Crystal & Symmetry & System & measured & Functional & Remark & Result \\
\hline
LaIr2GeSi & I4mm & - & - & r2SCAN meta-GGA & - & ρ_calc 11.41 g/cm^3; mean nearest-neighbour distance 2.575 Å; a-axis length 4.160 Å; c-axis length 10.50 Å; average distance from the Ir site to its 4 nearest neighbors 2.443 Å \\
Cl₄Cs₂InTl & P2/m & on the lattice of Cs2TlInBr4 & - & r2SCAN meta-GGA & - & calculated electronic band gap 3.41 eV \\
Tl2HfBr6 & C2/m & - & - & r2SCAN meta-GGA & without LO-TO splitting & highest phonon wavenumber at q = 0 (without LO–TO splitting) 204 cm^-1 \\
HfS₆Sn₂ & R-3 & - & - & rVV10 & - & CBM effective mass 0.50 mₑ \\
BaZrN2 & I-42d & - & - & GGA-PBEsol & - & bulk modulus B0 86 GPa \\
Al₄La & I4/mmm & - & Al4La (β'): formation enthalpy -176 kJ/mol & r2SCAN meta-GGA & - & formation energy -0.19 eV atom⁻¹ \\
Zn4SSeTe2 & P3m1 & - & - & DFT-LDA & - & orientationally averaged effective hole mass (harmonic average) 0.182 mₑ \\
Ga₅N₄Sb & Cm & - & - & vdW-DF2 & doubtful & average DOS within approximately ±0.2 eV of the Fermi level 0.105 states/eV per atom \\
Ba₂O₉V₃ & P2₁ & -0.5% biaxial strain in the (001) plane & - & BEEF-vdW & - & total magnetic moment per atom 0.07 Bohr magnetons per atom \\
Ni2CuGa3 & P-3m1 & on the lattice of Ni2CuAl3 & - & r2SCAN meta-GGA & without LO-TO splitting & highest phonon wavenumber at q = 0 (without LO–TO splitting) 231 cm^-1 \\
AlCo & R-3m & - & Co0.4989Al0.4989 (alloy, B2, Pm-3m): Young's modulus 296 GPa (polycrystal, 298 K, piezoelectric ultrasonic composite oscillator) & GGA-PBEsol & - & average DOS within approximately ±0.4 eV of the Fermi level 0.501 states/eV per atom; Hill shear modulus 124.3 GPa; aggregate Young's modulus Y (VRH) 307.5 GPa; c11 317.1 GPa; c12 132.9 GPa; c44 152.0 GPa \\
GeMoSiV & Pmm2 & - & - & GGA-PBEsol & - & volume 14.3 Å³/atom \\
BaF₆Si & R-3 & - & - & PET-MAD-S 1.6 (machine-learned potential) & - & c44 16.15 GPa; Poisson's ratio νH in the Hill approximation 0.248; vL (polycrystal) 3.414 km s⁻¹; transverse sound velocity vt of the polycrystalline aggregate 1.977 km s⁻¹; Debye temperature derived from elastic moduli 274.1 K \\
Ru2ZnP & P4/mmm & - & - & rev-vdW-DF2 & - & formation energy -0.24 eV atom⁻¹ \\
O₄SiSn & I4₁/a & - & - & HSE06+BSE & - & refractive index n at 589 nm with electron-hole interaction 2.014 \\
AgTa₂W₂ & I4/mmm & - & - & LAK & doubtful: it relaxed to a cell whose proportions differ from the given one's by over 8% & average DOS within approximately ±0.2 eV of the Fermi level 0.888 states/eV per atom \\
AlBa₂O₆Ta & Fm-3m & at 5 GPa & - & GGA-PBEsol & - & lowest zone-center optical phonon frequency (negative if imaginary) 141.3 cm^-1; average κL at 300 K 11.83 W/(m·K); average κL at 300 K (isotopically pure) 11.89 W/(m·K) \\
HfCdNAs & R-3m & - & - & PBEsol+SOC & - & calculated electronic band gap 0.00 eV \\
Ba₂O₆SbSc & Fm-3m & +2.25% biaxial strain in the (001) plane, other dimensions held & unstrained Ba2O6SbSc (Fm-3m): band gap 4.2 eV (powder, diffuse reflectance) & GGA-PBEsol & - & calculated electronic band gap 3.14 eV \\
Ni₂PdTl & P4/mmm & - & - & rMS-RPBEl & - & total magnetic moment per atom 0.23 Bohr magnetons per atom \\
LaTaO4 & Cmc21 & +3% biaxial strain in the (100) plane & unstrained LaTaO4 (Cmc21): volume 13.63 Å³/atom (diffraction) & r2SCAN meta-GGA & - & volume 14.3 Å³/atom \\
GaAl5P5As & Cm & - & - & mBJ & doubtful & CBM effective mass 0.38 mₑ \\
Ca₂Cu₃Y & P4/mmm & - & - & MS-B86bl & - & formation energy -0.07 eV atom⁻¹ \\
AsGeOs₂Y & I4mm & - & - & GGA-PBEsol & - & lowest zone-center optical phonon frequency (negative if imaginary) 107.4 cm^-1 \\